[HSE06 hybrid DFT] GaAl3Rh8Fe2Ag2 in I4/mmm: calculated VBM–CBM gap = 0.00 eV
[DFT-LDA] Zn9ScMg2 in C2/m, neutral Sc-on-Mg antisite (ScMg), 36-atom cell, from the pure elements (remark: doubtful: it includes the strain energy of another functional's geometry): formation energy = -1.24 eV
[DFT (PBEsol)] Co2WSi2 in I4/mmm: bulk modulus B = 244 GPa
[r2SCAN+rVV10] Sb4SeTe5 in P2/m, nanosheet, 1 layer: E_vac − E_CBM = 4.29 eV
[HSE06 hybrid DFT] Cd3Zn2Se2Te3 in Imm2, (010) surface, 8.7 Å film: E_vac − E_CBM = 3.68 eV
[r2SCAN meta-GGA] L12 TiCo3 in Pm-3m, (311) surface, 6.4 Å film (remark: doubtful): mean nearest-neighbour distance = 2.377 angstrom, vertical distance between the film's topmost and bottommost nuclei = 5.355 angstrom, minimum distance between any two atoms = 2.280 angstrom
[HSE06 hybrid DFT] CaIrP in P213, (001) surface, 9.2 Å film: calculated VBM–CBM gap = 0.00 eV
[DFT-LDA] In4Ga2N3As3 in P3m1: average DOS within approximately ±0.4 eV of the Fermi level = 0.152 states/eV per atom
[r2SCAN meta-GGA] La3P2 in R-3m: atomic volume = 32.6 Å³ per atom
[r2SCAN meta-GGA] In4Rh in P2/m, neutral In-on-Rh antisite (InRh), 30-atom cell: mean outward NN displacement Δr around the defect = 0.198 angstrom, largest displacement magnitude among host-lattice atoms = 0.221 angstrom
[GFN1-xTB (tight binding)] aluminium arsenide: atomic volume = 21.7 Å³ per atom; vs experimental value: volume 22.67 Å³/atom (diffraction)
[DFT-LDA] dititanium trioxide, (11-20) thin film, about 8 Å thick: average DOS within approximately ±0.2 eV of the Fermi level = 0.433 states/eV per atom